Crystal & Symmetry & System & experimental value & Theory & Remark & Result \\
\hline
cubic Mg₄O₈SiSn & F4̄3m & - & - & rigid-ion Morse (force field) & - & shear modulus (Hill average) 57.54 GPa; Young's modulus (Hill average) 153.0 GPa; elastic constant C11 202.7 GPa; elastic constant C12 122.7 GPa; elastic constant C44 73.44 GPa; Poisson's ratio (Hill average) 0.329 \\
trigonal Ge₂Sc₂Te₅ & P3̄m1 & at 6 GPa & - & PBE & - & theoretical smallest direct gap 0.431 eV \\
monoclinic Hf₃N₅Zr₂ & C2/m & -2.4% uniaxial strain along [001], other dimensions held & - & PBEsol & doubtful: it includes the strain energy of another functional's geometry & energy relative to the unstrained cell 0.244 meV/atom \\
orthorhombic CoFeMnPd & Amm2 & +3% biaxial strain in the (001) plane, other dimensions held & - & PBE & - & density of states within about 0.2 eV of the Fermi level 0.842 states/eV per atom; spin polarisation near the Fermi level -61.72 %; largest spin moment on one atom 3.680 μB; energy relative to the unstrained cell 24.12 meV/atom; mean in-plane stress, positive in tension 9.032 GPa \\
La4N2Te3 & Pnnm & - & - & PBE & - & volume 30.3 Å³/atom \\
orthorhombic Al₃La₂O₉Ti & Cmmm & - & - & AM05 & - & magnetic moment 0.07 μB/atom \\
Ag2CuSn & Fm-3m & - & - & PET-OMat-S (machine-learned potential) & - & lowest optical phonon at the zone centre (negative if imaginary) 81.88 cm⁻¹ \\
LaNbO4 & P-4m2 & - & LaNbO4 (C2/c): volume 13.95 Å³/atom (diffraction) & SCAN & - & volume 12.5 Å³/atom \\
tetragonal AgTi₂ & I4/mmm & +3% uniaxial strain along [110], other dimensions held & - & EAM (force field) & without LO-TO splitting & highest zone-center phonon 232 cm-1 \\
alpha-Ti & P63/mmc & - & - & PBEsol & without LO-TO splitting & highest zone-center phonon 197 cm-1 \\
tetragonal KMgP & P4/nmm & - & - & PBEsol & - & lowest optical phonon at the zone centre (negative if imaginary) 107.3 cm⁻¹; mean electronic relative permittivity 6.114; long-wavelength refractive index (mean over directions) 2.473 \\
trigonal Al₂AsP & P3m1 & +3% uniaxial strain along [0001] & - & GW (G0W0 from PBE) & - & theoretical band gap 1.78 eV \\
TbNiSi2 & Cmcm & on the lattice of LaNiSi2 & - & PBE & - & density of states within about 0.2 eV of the Fermi level 1.452 states/eV per atom; spin polarisation near the Fermi level -69.80 %; largest spin moment on one atom 5.721 μB \\
NaBiTi2O6 & P4/mmm & - & - & LDA & doubtful & hole mass (harmonic mean over directions) 1.481 m_e \\
rhombohedral Bi₂GeS₂Te₂ & R3m & - & - & rev-vdW-DF2 & - & density 6.979 g/cm³; mean distance to the nearest neighbour 2.856 Å; lattice constant a 4.128 Å; lattice constant c 39.17 Å; mean distance from the Bi site to its 6 nearest neighbours 3.187 Å \\
hexagonal BiFeLa₂O₆ & P6̄m2 & - & - & TPSS & - & magnetic moment 0.44 μB/atom \\